First-principles data

WC predicts that Mg2GeO4 in Fd-3m (at 6 GPa) has a volume of 10 Å³ per atom. In experiments on Mg2GeO4 (Fd-3m) at ambient pressure, the volume is 10.01 Å³/atom (diffraction).

HSE06 predicts that Ga3TiV2 in Cmmm (-1.2% [010] uniaxial strain) has a density of states within about 0.2 eV of the Fermi level of 0.304 states/eV per atom, an energy relative to the unstrained cell of 0.846 meV/atom and a uniaxial stress, positive in tension of -1.453 GPa.

PBEsol predicts that O6PbRaW in P312 has a bulk modulus of 75 GPa.

MACE-MPA-0 (machine-learned potential) gives IrMnPtV in Pmmm a volume of 14 Å³ per atom.

LDA predicts that BiCaNa in F-43m has an elastic constant C44 of 14.38 GPa, a Poisson's ratio (Hill average) of 0.280, a longitudinal speed of sound in a polycrystal of 3.261 km/s, a transverse speed of sound in a polycrystal of 1.802 km/s and an elastic Debye temperature of 187.2 K.

r²SCAN+D4 gives CdF6Si in Fm-3m a volume of 15 Å³ per atom.

r2SCAN predicts that Mo6Ta in R-3m (-1% equibiaxial strain in (0001)) has a strain normal to the (0001) plane of 1.031 %.

r²SCAN+D3(BJ) gives ZnN6 in P21/c (+0.75% uniaxial strain along [010]) a longest distance from Zn to its first shell of neighbours of 2.033 Å and a mean transverse strain of -0.232 %.

PBEsol gives ordered InAs0.4Sb0.6 in R3m an energy of formation of -0.1 eV per atom.

LDA gives CdS3Sn in R-3 an elastic constant C13 of 44.04 GPa, an elastic constant C33 of 93.39 GPa, an elastic constant C44 of 9.57 GPa and a Poisson's ratio (Hill average) of 0.385.

HSE06 predicts that AlCrNiTi in F-43m (+2.4% [001] uniaxial strain) has a lowest optical phonon at the zone centre (negative if imaginary) of 139.6 cm⁻¹.

HSE06 gives RbYS2 in P63/mmc a theoretical band gap of 3.4 eV. In the lab, RbYS2 (R-3m) shows a band gap of 4.04 eV (doped, band edge in photoluminescence excitation).

LDA predicts that Pd3W in I4/mmm (at p = 10 GPa) has a density of states within about 0.2 eV of the Fermi level of 0.641 states/eV per atom and a mean Fermi velocity of 4.020 10⁵ m/s.

r2SCAN predicts that AgAl5 in P-62m has a volume of 16 Å³ per atom.

PBEsol gives TiO2 in Pna21 (+1% uniaxial strain along [010]) a longest distance from O to its first shell of neighbours of 1.805 Å and a mean transverse strain of -0.439 %.

HSE06 gives CaInNi2Zn2 in P-3m1 (cell parameters taken from CaNi2AgZn2) a lowest optical phonon at the zone centre (negative if imaginary) of 97.81 cm⁻¹.